Simulation summary

KTlS3 (space group Cmc21) (+2.25% shear strain between [001] and [010]) was studied in r²SCAN (remark: without LO-TO splitting), where its highest zone-center phonon equals 460 cm⁻¹. Within r²SCAN, CdSnSe2 (space group P4/mmm) is found to have a density of 6.469 g/cm³, a mean distance to the nearest neighbour of 2.923 Å, a lattice constant a of 4.133 Å, a lattice constant c of 5.846 Å and a mean distance from the Sn site to its 6 nearest neighbours of 2.923 Å. Within HISS, tetragonal CuTl3Sb2Te2 (space group P-4m2) is found to have a volume of 33.6 Å³ per atom. Within HSE, half-Heusler lithium zinc antimonide is found to have a calculated smallest direct gap of 1.558 eV. Experimentally, unstrained SiC (P3m1) has a volume of 10.35 Å³/atom (diffraction). Within r²SCAN, 33R-silicon carbide (-1.5% (0001) biaxial strain) is found to have a volume of 10.1 Å³ per atom. Within HSE, trigonal SrBiAsO6 (space group P312) is found to have a lattice constant a of 5.218 Å, a lattice constant c of 5.396 Å, a density of 6.100 g/cm³, a mean distance to the nearest neighbour of 1.949 Å, a shortest distance from Sr to its first shell of neighbours of 2.552 Å and a longest distance from Sr to its first shell of neighbours of 2.552 Å. Within r2SCAN+rVV10, orthorhombic WOF3 (space group Cmcm) is found to have a volume of 12.3 Å³ per atom. rhombohedral TiVMo2O6 (space group R3) (+2.4% (0001) biaxial strain) was studied in r²SCAN (remark: doubtful: the cells may be in different spin or electronic states, so their differences needn't come from the stated change), where its lattice constant c equals 14.14 Å, its density equals 5.946 g/cm³, its mean distance to the nearest neighbour equals 2.022 Å, its shortest distance from O to its first shell of neighbours equals 1.995 Å, its longest distance from O to its first shell of neighbours equals 2.109 Å and its strain normal to the (0001) plane equals -4.051 %.